First-principles data

rocksaline MgMoN2, +2% biaxial strain in the (0001) plane by DFT (PBE) → volume 10 A^3/atom [observed: unstrained MgMoN2 (P63/mmc): volume = 9.68 Å³/atom (298 K, diffraction)]
rocksalt hafnium carbide by DFT (PBE) → volume 13 A^3/atom
YGaN2 in P-4m2 by rSCAN → volume 15 A^3/atom
ordered Al0.5Ga0.5F3 in R-3, rhombohedral by PET-OMAD-S (machine-learned potential) → volume 11 A^3/atom
rocksalt barium telluride by r2SCAN meta-GGA → volume 44 A^3/atom [observed: volume = 42.62 Å³/atom (diffraction)]
AuSb2 in Pa-3 by PET-OMAD-S (machine-learned potential) → volume 25 A^3/atom [observed: volume = 24.60 Å³/atom (diffraction)]
cubic tin telluride by r2SCAN meta-GGA → volume 32 A^3/atom [observed: volume = 31.45 Å³/atom (diffraction)]
TiMoVC2 in R3m, rhombohedral by DFT (PBEsol) → volume 11 A^3/atom
Ga2AlNAs2 in I-4m2, tetragonal by r2SCAN meta-GGA → volume 18 A^3/atom
rocksalt niobium carbide in Fm-3m, cubic, +3% biaxial strain in the (001) plane by MEAM (force field) → volume 12 A^3/atom [observed: unstrained NbC (Fm-3m): volume = 11.16 Å³/atom (diffraction)]
diamond cubic tin, -3% biaxial strain in the (001) plane by GFN1-xTB (tight binding) → volume 34 A^3/atom [observed: unstrained Sn (Fd-3m): volume = 34.19 Å³/atom (diffraction)]
ordered Sc0.75Al0.25N in Imm2, orthorhombic by PET-OMAD-S (machine-learned potential) → volume 12 A^3/atom